First-principles data

Measurements on LiCaN (Pnma) find a formation enthalpy of -217 kJ/mol (powder, high-temperature oxide melt drop solution calorimetry). Within DFT-LDA, tetragonal LiCaN in P42/mmc is found to have an E_f of -1.09 eV per atom.